Calculated properties

Crystal & Symmetry & Case & Theory & Cell volume per atom [Å3/atom] & expt. \\
\hline
ordered Rb$_{0.25}$Cs$_{0.75}$Br$_{0.25}$I$_{0.25}$Cl$_{0.5}$ & P4/mmm, #123 & - & LDA & 40.9 & - \\
TiGeSi2O8 & P3m1 & at 15 GPa & PET-OMAD-S (machine-learned potential) & 17.7 & - \\
Co$_{2}$Pt$_{2}$PbGe & P$\bar{6}$m2, #187 & - & GGA-PBEsol & 15.3 & - \\
CdHgAsBr & R3m, #160 & -2.4% uniaxial strain along [0001] & GGA-PBEsol & 30.4 & - \\
Pb6SSe2Te3 & C2 & - & PET-OMAD-S (machine-learned potential) & 30.5 & - \\
PbZrO$_{3}$ & Amm2, #38 & +0.8% biaxial strain in the (010) plane & r²SCAN & 14.8 & unstrained PbZrO3 (Amm2): volume 14.36 Å³/atom (diffraction) \\
Ba$_{2}$TiO$_{4}$ & I4/mmm, #139 & - & GGA-PBE & 15.8 & Ba2TiO4 (P21/c): volume 17.61 Å³/atom (diffraction) \\
Ga$_{3}$P$_{2}$Sb & I$\bar{4}$m2, #119 & - & GGA-PBEsol & 22.7 & - \\